DFT results

Task: estimate the PBEsol result for ordered Sc0.25Ga0.75N (#6).
Answer: calculated minimum direct energy gap 2.245 eV

Q: What does PBEsol+D3(BJ) give for ordered Sn0.5Si0.5O2 (#4) (+1.5% uniaxial strain along [001])?
A: The calculated minimum direct energy gap is 3.147 eV.

Task: estimate the GLLB-SC result for thallium arsenic selenide (Tl3AsSe3) (#160).
Answer: calculated minimum direct energy gap 1.700 eV
As measured, it has a band gap of 1.3 eV.

Q: What does PBE give for zinc-blende SiGe (F-43m) (-0.8% biaxial strain in the (001) plane)?
A: The calculated minimum direct energy gap is 1.745 eV.

Q: What does PBE0@PBE give for cubic AlLaO3 (#221) (+3% uniaxial strain along [110])?
A: The calculated minimum direct energy gap is 5.678 eV.
Measurements on unstrained AlLaO3 (R-3c) find a band gap of 5.6 eV (single crystal, optical measurement).

Q: What does r2SCAN give for CaF6Sr2 (#71)?
A: The calculated minimum direct energy gap is 7.825 eV.

Q: What does PBE0 give for AsI5Mg4 (#189)?
A: The calculated minimum direct energy gap is 2.824 eV.

Q: What does PBE give for ordered Cd0.5Zn0.5O (#8) (-2% biaxial strain in the (001) plane) (remark: doubtful: the gap is so narrow that the bands may be crossed or inverted)?
A: The calculated minimum direct energy gap is 0.042 eV.